rVV10 run on Fe2CoNi (space group Fm-3m), at a pressure of 6 GPa finished: density of states within about 0.2 eV of the Fermi energy = 1.493 states/eV per atom, ⟨vF⟩ = 1.916 10⁵ m/s, electron spin polarization in an energy window around EF = -80.24 %, highest spin moment of any atom = 2.606 μ_B
DFT (PBEsol) run on Ba2CaTi3O9 (space group Cmmm) finished: unit cell dimension a = 5.566 Å, lattice parameter b = 16.63 Å, lattice constant c = 3.927 Å, D_calc = 5.502 g/cm^3, mean nearest-neighbour distance = 2.114 Å
HSE06 hybrid DFT run on CuPt-ordered Ga2PAs (space group R3m) finished: calculated energy gap = 1.61 eV; vs experiment: Ga2PAs (alloy, F-43m): band gap = 2.0 eV (300 K)
DFT-LDA run on CdMg5Te6 (space group C2), -1% uniaxial strain along [010] (remark: doubtful) finished: electron band mass = 0.44 m0